{"formula": "In₂GaP₂As", "sg": "Cm, No. 8", "xc": "GGA-PBEsol", "remark": "without LO-TO splitting", "maximum zone-center phonon frequency (no LO-TO splitting) [1/cm]": 349}
{"formula": "Y₄Zn₃Ga", "sg": "R3̄m, No. 166", "case": "+3.6% uniaxial deformation along [11̄00]", "xc": "r²SCAN", "atomic volume [Å³/atom]": 23.1}
{"formula": "copper vanadium selenide (Cu₃VSe₄)", "sg": "P4̄3m, No. 215", "case": "initial space group P4̄3m", "xc": "MACE-MPA-0 (machine-learned potential)", "atomic volume [Å³/atom]": 22.5}
{"formula": "orthorhombic SRO", "xc": "r²SCAN", "atomic volume [Å³/atom]": 12.1, "expt.": "volume 12.08 Å³/atom (diffraction)"}
{"formula": "BaIrPtO₆", "sg": "P312, No. 149", "xc": "r²SCAN", "total magnetic moment per atom [μ_B/atom]": 0.33}
{"formula": "CoNiCuAl₂", "sg": "P3m1, No. 156", "case": "P = 6 GPa", "xc": "GGA-PBEsol", "atomic volume [Å³/atom]": 12.4}
{"formula": "1T-vanadium disulfide", "xc": "LDA", "atomic volume [Å³/atom]": 15.4}
{"formula": "ordered W₀.₂₅Mo₀.₇₅S₁.₅Se₀.₅", "sg": "Imm2, No. 44", "case": "P = 2 GPa", "xc": "r2SCAN+D3(BJ)", "a-axis lattice constant [angstrom]": 3.186, "b-axis lattice constant [angstrom]": 24.43, "c [angstrom]": 5.512, "D_calc [g cm⁻³]": 6.362, "average nearest-neighbor distance ⟨d_NN⟩ [angstrom]": 2.414, "min. Se–1NN distance [angstrom]": 2.510}
{"formula": "C32H16O6", "sg": "P21/c", "case": "at 2 GPa", "xc": "rVV10", "min. optical phonon freq. at Γ (imag. as negative) [1/cm]": 21.28}
{"formula": "C₂₀H₁₀I₈O₄", "sg": "P1̄, No. 2", "xc": "SevenNet-l3i5+D3(BJ) (machine-learned potential)", "min. optical phonon freq. at Γ (imag. as negative) [1/cm]": 15.47}
{"formula": "TaPdHg₂", "sg": "P4/mmm, No. 123", "case": "constrained to the ZrPdHg₂ lattice", "xc": "TPSS", "remark": "doubtful", "average band velocity magnitude at E_F [10⁵ m/s]": 3.250}
{"formula": "ordered Ba₀.₅Sr₀.₅Se₀.₇₅Te₀.₂₅", "sg": "Pmmm, No. 47", "case": "under biaxial strain of -2% in the (001) plane", "xc": "SevenNet-0 (machine-learned potential)", "atomic volume [Å³/atom]": 35.2}
{"formula": "MnFe₈Pt₂Pd", "sg": "Amm2, No. 38", "xc": "r²SCAN", "remark": "not the ground state", "a-axis lattice constant [angstrom]": 3.959, "b-axis lattice constant [angstrom]": 5.199, "c [angstrom]": 15.53, "D_calc [g cm⁻³]": 10.37, "average nearest-neighbor distance ⟨d_NN⟩ [angstrom]": 2.558}
{"formula": "ZrTa3CrN5", "sg": "R3m", "xc": "GGA-PBEsol", "remark": "doubtful: two programs disagree under PBEsol", "total magnetic moment per atom [μ_B/atom]": 0.19}
{"formula": "Ag2ZnSiS4", "sg": "Pc", "case": "at 3 GPa", "xc": "HSE", "atomic volume [Å³/atom]": 20.2}
{"formula": "Ca₂PtO₄", "sg": "Cmmm, No. 65", "case": "P = 3 GPa", "xc": "HSE", "a-axis lattice constant [angstrom]": 6.729, "b-axis lattice constant [angstrom]": 9.149, "c [angstrom]": 3.199, "D_calc [g cm⁻³]": 5.721, "average nearest-neighbor distance ⟨d_NN⟩ [angstrom]": 2.124, "min. Pt–1NN distance [angstrom]": 2.043}